{"compound": "Sr2SnTiO6", "space_group": "I4/m, tetragonal", "method": "hybrid DFT (HSE06)", "calculated minimum direct band gap [eV]": 4.474}
{"compound": "8H-zinc sulfide", "expt.": "band gap 3.83 eV (8H)", "method": "DFT (PBEsol)", "calculated minimum direct band gap [eV]": 2.096}
{"compound": "Cd4SSeTe2", "space_group": "P3m1", "system": "-1% uniaxial strain along [0001]", "method": "GW (G0W0 from PBE)", "calculated minimum direct band gap [eV]": 0.767}
{"compound": "HgCd2S2Se", "space_group": "P3m1, trigonal", "method": "DFT (r2SCAN)", "calculated minimum direct band gap [eV]": 0.433}
{"compound": "ZnCdIn4Se8", "space_group": "C2, monoclinic", "system": "uniaxial [001] strain of +1%, laterally clamped", "method": "HSE06@PBE", "calculated minimum direct band gap [eV]": 1.738}
{"compound": "alpha-quartz germanium dioxide", "space_group": "P3121, trigonal", "system": "(0001) biaxial strain, ε = +2.4%", "expt.": "unstrained GeO2 (hexagonal, quartz type, P3121): band gap 6.6 eV", "method": "HSE06@PBE", "calculated minimum direct band gap [eV]": 5.287}
{"compound": "YGaAl2N4", "space_group": "Cm, monoclinic", "method": "DFT-LDA", "calculated minimum direct band gap [eV]": 2.695}
{"compound": "w-boron nitride", "system": "+1% axial strain in the [0001] direction", "expt.": "BN (hexagonal (layered), P63/mmc): smallest direct gap 6.42 eV (film, 300 K, photocurrent excitation spectroscopy)", "method": "HSE06@PBE", "calculated minimum direct band gap [eV]": 9.940}
{"compound": "orthorhombic tin selenide", "space_group": "Pnma, orthorhombic", "system": "[001], [100] shear strain component = +3.6%", "expt.": "unstrained SnSe (Pnma): smallest direct gap 1.3 eV", "method": "GW (G0W0 from PBE)", "calculated minimum direct band gap [eV]": 1.120}
{"compound": "cubic perovskite calcium zirconate", "system": "starting from the Pm-3m structure", "method": "WC", "calculated minimum direct band gap [eV]": 3.579}
{"compound": "PbZnSeTe", "space_group": "P3m1, trigonal", "method": "DFT (PBE)", "calculated minimum direct band gap [eV]": 1.423}
{"compound": "SnCdS2", "space_group": "Cm", "system": "on the lattice of SnZnS2", "method": "LDA (VWN)", "calculated minimum direct band gap [eV]": 0.927}